C54 titanium disilicide | PET-OMATPES (a learned potential that was trained on r2SCAN), at its own relaxed structure and not DFT's | V/N: 14 Å3/atom; vs experimental value: volume = 14.14 Å³/atom (diffraction)